Benchmark for Tl-2201 (Tl2Ba2CuO6) (I4/mmm)

Lattice constant c: measured: 23.246 Å (tetragonal); 23.24 Å (single crystal, single-crystal X-ray diffraction); 23.239 Å (O6+delta) | calculated: PBEsol 23.47 Å; PBE 23.82 Å
Density: measured: 8.06 g/cm³ | calculated: r2SCAN+U 7.91 g/cm³; r2SCAN 7.95 g/cm³; PBE 7.708 g/cm³; PBEsol 8.131 g/cm³
Lattice constant a: measured: 3.83 Å (body-centered tetragonal); 3.859 Å (2021, tetragonal, ceramic, 298 K, Cu-rich starting composition, powder x-ray diffraction); 3.87 Å (tetragonal) | calculated: PBEsol 3.83 Å; PBE 3.905 Å